Band gap: theory against experiment

Np (Pnma)
- calculated, HSE: 0.00 eV
- calculated, GGA-PBEsol: 0.00 eV
- calculated, r²SCAN: 0.00 eV
- measured: 0 eV (a metal, no gap)

Zr2Si (I4/mcm)
- calculated, r²SCAN: 0.00 eV
- calculated, GGA-PBE: 0.00 eV
- calculated, GGA-PBEsol: 0.00 eV
- measured: 0 eV (tetragonal, metallic, no gap)

RhSeCl (P63mc)
- calculated, GW (G₀W₀@r2SCAN): 2.23 eV
- calculated, r²SCAN: 1.63 eV
- calculated, HSE: 2.20 eV
- measured: 1.4 eV (powder, 295 K, transmission EELS onset)

cubic Cs3Sb (Fm-3m)
- calculated, r²SCAN: 1.27 eV
- calculated, mBJ: 1.55 eV
- calculated, GW (G₀W₀@PBEsol): 1.26 eV
- measured: 1.6 eV (DO3)

Y3GaS6 (Cmc21)
- calculated, r²SCAN: 2.50 eV
- calculated, HSE: 3.09 eV
- calculated, GW (G₀W₀@r2SCAN): 3.59 eV
- measured: 2.88 eV (powder, optical absorption edge)

defect chalcopyrite HgGa2S4
- calculated, GGA-PBEsol: 1.61 eV
- calculated, GW (G₀W₀@PBE): 2.63 eV
- calculated, r²SCAN: 2.05 eV
- measured: 2.84 eV (defect chalcopyrite, 298 K)

Sn4As3 (R-3m)
- calculated, GGA-PBEsol: 0.00 eV
- calculated, LDA: 0.00 eV
- calculated, GGA-PBE: 0.00 eV
- measured: 0 eV (laitakarite type, a metal, no gap)

AsI3 (R-3)
- calculated, GW (G₀W₀@PBE): 3.02 eV
- calculated, PBE0: 3.38 eV
- calculated, LDA: 1.92 eV
- measured: 2.31 eV (90 K, indirect, optical absorption)

CeAu2Si2 (I4/mmm)
- calculated, LDA: 0.00 eV
- calculated, r²SCAN: 0.00 eV
- calculated, HSE: 0.00 eV
- measured: 0 eV (a metal, no gap)

AgPbSbS3 (P21/c)
- calculated, HSE06 with spin-orbit coupling: 1.54 eV
- calculated, HSE: 1.89 eV
- calculated, r²SCAN: 1.46 eV
- measured: 1.5 eV (freieslebenite)

PdP2 (C2/c)
- calculated, GW (G₀W₀@r2SCAN): 0.63 eV
- calculated, r²SCAN: 0.56 eV
- calculated, HSE: 1.00 eV
- measured: 0.65 eV

Sr3AlSb3 (Cmce)
- calculated, r²SCAN: 0.85 eV
- calculated, LDA: 0.39 eV
- calculated, HSE: 1.03 eV
- measured: 0.7 eV